Compound, Symmetry, Method, Remark, Result, experimental value
Eu4CaF10, Immm, DFT-r2SCAN, the magnetic order is undecided, highest magnetic moment on any atom 6.77 Bohr magnetons; net magnetization 1.38 T; energy of the lowest non-ferromagnetic order relative to the ferromagnetic state 0.0 meV per magnetic atom, -
MoLi2F6, P4_2/mnm, DFT-PBE, -, highest magnetic moment on any atom 1.08 Bohr magnetons; net magnetization 0.22 T; Fermi-level spin polarization magnitude 100 %; energy of the lowest non-ferromagnetic order relative to the ferromagnetic state 0.0 meV per magnetic atom, -
Mn2CsF6, Imma, r²SCAN+U, -, highest magnetic moment on any atom 4.08 Bohr magnetons; net magnetization 0.70 T, -
Mn2Pb2O5, Pnma, r²SCAN+U, -, highest magnetic moment on any atom 3.39 Bohr magnetons; net magnetization 0.00 T; energy of the lowest non-ferromagnetic order relative to the ferromagnetic state -7 meV per magnetic atom, -
MnCu2F6, P2_1/c, r²SCAN+U, the magnetic order is undecided, highest magnetic moment on any atom 4.09 Bohr magnetons; net magnetization 0.33 T; energy of the lowest non-ferromagnetic order relative to the ferromagnetic state -59 meV per magnetic atom, -
Mn3O4, Pbam, r²SCAN+U, -, highest magnetic moment on any atom 4.13 Bohr magnetons; net magnetization 0.00 T; energy of the lowest non-ferromagnetic order relative to the ferromagnetic state -27 meV per magnetic atom, "Mn3O4 (body-centred tetragonal, I41/amd): saturation magnetisation 0.274 T (0 K); Mn3O4 (hausmannite, I41/amd): ordered moment 4.34 μB (for Mn, 4.7 K, tetrahedral A site)"
USiS, P4/nmm, DFT-r2SCAN, the magnetic order is undecided, highest magnetic moment on any atom 2.04 Bohr magnetons; net magnetization 0.00 T; Fermi-level spin polarization magnitude 0.0 %; energy of the lowest non-ferromagnetic order relative to the ferromagnetic state -1 meV per magnetic atom, -
Zn2V4O, P4/mmm, DFT-r2SCAN, -, highest magnetic moment on any atom 2.00 Bohr magnetons; net magnetization 0.00 T; Fermi-level spin polarization magnitude 0.0 %; energy of the lowest non-ferromagnetic order relative to the ferromagnetic state -125 meV per magnetic atom, -
PdNiK2F6, Fm-3m, DFT-r2SCAN, -, highest magnetic moment on any atom 1.60 Bohr magnetons; net magnetization 0.00 T, -
FeLiF3, Cc, r²SCAN+U, -, highest magnetic moment on any atom 3.43 Bohr magnetons; net magnetization 0.00 T; energy of the lowest non-ferromagnetic order relative to the ferromagnetic state -16 meV per magnetic atom, -
murdochite-type Cu6PbO8, -, DFT-r2SCAN, -, highest magnetic moment on any atom 0.55 Bohr magnetons; net magnetization 0.00 T; energy of the lowest non-ferromagnetic order relative to the ferromagnetic state -79 meV per magnetic atom, -
Co4MgY, F-43m, DFT-PBE, -, highest magnetic moment on any atom 1.39 Bohr magnetons; net magnetization 0.65 T; Fermi-level spin polarization magnitude 82 %; energy of the lowest non-ferromagnetic order relative to the ferromagnetic state 47 meV per magnetic atom, "ordered moment 1 μB (for Co, spontaneous magnetization per Co atom)"
Mn4TiO8, C2/m, r²SCAN+U, -, highest magnetic moment on any atom 4.14 Bohr magnetons; net magnetization 0.00 T; energy of the lowest non-ferromagnetic order relative to the ferromagnetic state -12 meV per magnetic atom, -
CoBa2SbO6, I4/mmm, DFT-r2SCAN, -, highest magnetic moment on any atom 2.84 Bohr magnetons; net magnetization 0.00 T; energy of the lowest non-ferromagnetic order relative to the ferromagnetic state -63 meV per magnetic atom, -
CsFeSe2O8, P-3m1, r²SCAN+U, -, highest magnetic moment on any atom 4.05 Bohr magnetons; net magnetization 0.00 T; energy of the lowest non-ferromagnetic order relative to the ferromagnetic state -9 meV per magnetic atom, -
V2NbNaO6, C2/m, r²SCAN+U, -, highest magnetic moment on any atom 1.45 Bohr magnetons; net magnetization 0.00 T; energy of the lowest non-ferromagnetic order relative to the ferromagnetic state -18 meV per magnetic atom, -
OsKCs2O6, Fmm2, DFT-r2SCAN, -, highest magnetic moment on any atom 0.80 Bohr magnetons; net magnetization 0.06 T, -
CoNaF4, P1, r²SCAN+U, -, highest magnetic moment on any atom 3.11 Bohr magnetons; net magnetization 0.20 T; energy of the lowest non-ferromagnetic order relative to the ferromagnetic state -81 meV per magnetic atom, -
MnK4O3I2, P2_1/m, r²SCAN+rVV10, -, highest magnetic moment on any atom 2.40 Bohr magnetons; net magnetization 0.00 T; energy of the lowest non-ferromagnetic order relative to the ferromagnetic state -164 meV per magnetic atom, -
GdBa2KTe4, I-4m2, r²SCAN+rVV10, -, highest magnetic moment on any atom 7.03 Bohr magnetons; net magnetization 0.00 T; energy of the lowest non-ferromagnetic order relative to the ferromagnetic state -4.4 meV per magnetic atom, -
EuB2O3F2, P31m, DFT-r2SCAN, the magnetic order is undecided, highest magnetic moment on any atom 6.81 Bohr magnetons; net magnetization 1.03 T; energy of the lowest non-ferromagnetic order relative to the ferromagnetic state 0.0 meV per magnetic atom, -
Be2Mn, P6_3/mmc, DFT-r2SCAN, -, highest magnetic moment on any atom 3.08 Bohr magnetons; net magnetization 0.00 T; Fermi-level spin polarization magnitude 0.0 %; energy of the lowest non-ferromagnetic order relative to the ferromagnetic state -226 meV per magnetic atom, -
Ir2CeSi, I4_1/amd, DFT-PBE, -, highest magnetic moment on any atom 0.42 Bohr magnetons; net magnetization 0.07 T; Fermi-level spin polarization magnitude 58 %; energy of the lowest non-ferromagnetic order relative to the ferromagnetic state 1 meV per magnetic atom, -
FeCaSi2O6 hedenbergite, -, DFT-PBE, -, highest magnetic moment on any atom 3.41 Bohr magnetons; net magnetization 0.00 T; energy of the lowest non-ferromagnetic order relative to the ferromagnetic state -3 meV per magnetic atom, -